{"formula": "Rh1 Te2 Zr6 (11-20)", "sg": "P-62m, hexagonal", "xc": "r²SCAN", "surface energy σ [J m⁻²]": 1.43}
{"formula": "K1 Nd1 O2", "sg": "R-3m, rhombohedral", "xc": "r²SCAN", "heat of formation [eV atom⁻¹]": -2.83}
{"formula": "Ge6 Mn6 Tb1 (10-10)", "sg": "P6/mmm, hexagonal", "xc": "RPBE", "CO adsorption energy (RPBE) [eV]": -1.58, "COOH adsorption energy (RPBE) [eV]": -1.51, "DFT-RPBE adsorption energy of CO relative to that of COOH [eV]": -0.07}
{"formula": "KVO3", "sg": "Pbcm", "xc": "r²SCAN", "heat of formation [eV atom⁻¹]": -2.54, "expt.": "formation enthalpy -1170 kJ/mol (orthorhombic)"}
{"formula": "NdTa3O9", "sg": "P21/m", "case": "(10-2) surface", "xc": "r²SCAN", "surface energy σ [J m⁻²]": 0.89}
{"formula": "Hg2 I1 Na1 O2", "sg": "P6222, hexagonal", "xc": "DD-r2SCANH with spin-orbit coupling", "minimum direct energy gap less the fundamental gap with the dielectric-dependent hybrid DD-r²SCANH [eV]": 0.33}
{"formula": "Ba8 In8 O19", "sg": "Cm, monoclinic", "xc": "r²SCAN", "bulk elastic modulus [GPa]": 96}
{"formula": "Cu1 F5 Rb2", "sg": "P4/mmm, tetragonal", "xc": "r²SCAN", "heat of formation [eV atom⁻¹]": -2.45}
{"formula": "Heusler Co2MnGa (110)", "sg": "Fm-3m, cubic", "case": "slab: large", "xc": "RPBE", "RPBE-calculated oxygen adsorption energy ΔE_O* [eV]": -0.659}
{"formula": "LiTbS2", "sg": "R-3m", "case": "(0001) surface", "xc": "band alignment (HSE06, as a correction to r2SCAN+rVV10)", "remark": "4f levels left out", "HSE06 min(CBO, VBO) vs. GaAs [eV]": -0.14, "hole barrier height Φh from GaAs (HSE06, most stable facet) [eV]": -0.14, "E_CBM − E_CBM(GaAs) for the most stable facet in HSE06 [eV]": 1.38}
{"formula": "Li1 Mg1 Nb1 O4", "sg": "P4322, tetragonal", "xc": "r²SCAN", "net spin moment [μB/atom]": 0.00}
{"formula": "Al35 N36 Nb1", "sg": "P3m1, trigonal", "xc": "r²SCAN", "mass per unit volume [g/cm³]": 3.38, "signed distance to the hull of all other phases (positive above) [meV atom⁻¹]": 50, "E_coh [eV atom⁻¹]": 5.80}
{"formula": "Au1 O6 Sc3", "sg": "P-1, triclinic", "xc": "r2SCAN+rVV10", "volume [Å³/atom]": 11.4}
{"formula": "Ge5 Ir3 Pr2", "sg": "Ibam, orthorhombic", "xc": "r²SCAN", "Wulff shape elongation": 1.16, "ECS flatness": 1.02, "Wulff area fraction of the main facet family [%]": 16.8, "weighted surface energy γ̄ (Wulff shape) [J m⁻²]": 1.28, "formation energy of a 5 nm nanoparticle [eV atom⁻¹]": -0.617, "ECS sphericity": 0.95}
{"formula": "Cs3 Cu4 O32 Pb1 S8", "sg": "P1, triclinic", "xc": "r2SCAN+U", "bulk elastic modulus [GPa]": 30}
{"formula": "pyrochlore Ca2Ta2O7", "case": "point defect H_i", "xc": "r2SCAN, against HSE06's band edges", "donor depth below Ec [eV]": 0.66, "acceptor ionization energy [eV]": 3.10, "deepest defect energy level (above the VBM or below the CBM, whichever is closer) [eV]": 0.66, "formation energy of H_i⁺ at the VBM relative to H2 gas [eV]": -1.76}
{"formula": "Bi2 Mg2 Sr1", "sg": "P-3m1, trigonal", "xc": "r2SCAN+rVV10", "lowest E_f (antisite pair) [eV]": 2.21}
{"formula": "B2 C2 Er1", "sg": "P4/mbm, tetragonal", "xc": "r²SCAN", "shear modulus μ [GPa]": 135, "Young's modulus (Y) [GPa]": 328}
{"formula": "V2Rh5Ge", "sg": "Pbam", "xc": "r²SCAN", "volume [Å³/atom]": 13.6}
{"formula": "defect chalcopyrite CdGa2Se4", "sg": "I-4, tetragonal", "xc": "r²SCAN", "bulk elastic modulus [GPa]": 38, "expt.": "bulk modulus 41.5 GPa (experimental value quoted from Grzechnik et al.)"}
{"formula": "YRhSn", "sg": "P-62m", "xc": "r²SCAN", "bulk elastic modulus [GPa]": 116}
{"formula": "Ga2 Ge1 N4 Zn1", "sg": "Pmn21, orthorhombic", "xc": "HSE", "computed energy band gap [eV]": 3.24, "expt.": "Ga2 Ge1 N4 Zn1 (alloy, P63mc): band gap 3.02 eV"}
{"formula": "A15 Mo3Os (100)", "sg": "Pm-3n, cubic", "case": "sites: 1", "xc": "RPA, on RPBE's structures", "ΔE_ads of OH at the RPA level [eV]": -1.55}
{"formula": "Al5 Fe1", "sg": "I4/mcm, tetragonal", "xc": "r²SCAN", "shear modulus μ [GPa]": 54, "Young's modulus (Y) [GPa]": 136}
{"formula": "Cu1 Pt1 Si2 Tm1", "sg": "P4/nmm, tetragonal", "xc": "r²SCAN", "volume [Å³/atom]": 16.2}
{"formula": "LiCu2F5", "sg": "Cmcm", "xc": "r²SCAN", "volume [Å³/atom]": 11.9}
{"formula": "Be1 Hg3 Se4", "sg": "I-42m, tetragonal", "xc": "r²SCAN", "mass per unit volume [g/cm³]": 7.47, "signed distance to the hull of all other phases (positive above) [meV atom⁻¹]": 29, "E_coh [eV atom⁻¹]": 2.31}
{"formula": "Ag(TeO3)Cl", "sg": "P-1", "xc": "r2SCAN+rVV10", "mass per unit volume [g/cm³]": 5.03, "signed distance to the hull of all other phases (positive above) [meV atom⁻¹]": 239, "E_coh [eV atom⁻¹]": 3.25}
{"formula": "In1 O3 Sc1", "sg": "R-3, rhombohedral", "xc": "r²SCAN", "bulk elastic modulus [GPa]": 183}
{"formula": "Mg1 Na6 O24 P4 Si2 Ti3", "sg": "P1, triclinic", "xc": "HSE", "computed energy band gap [eV]": 4.38}
{"formula": "N3SO2F", "sg": "Cc", "case": "As on S's site", "xc": "r2SCAN+rVV10, against HSE06's band edges", "donor depth below Ec [eV]": 5.18, "acceptor ionization energy [eV]": 2.36, "deepest defect energy level (above the VBM or below the CBM, whichever is closer) [eV]": 2.36, "peak emission energy Eem of the defect [eV]": 2.71, "classical barrier for nonradiative carrier capture [eV]": 1.85}
{"formula": "F6 K2 Mg1 Zn1", "sg": "P4/mmm, tetragonal", "xc": "r2SCAN+rVV10", "heat of formation [eV atom⁻¹]": -3.26}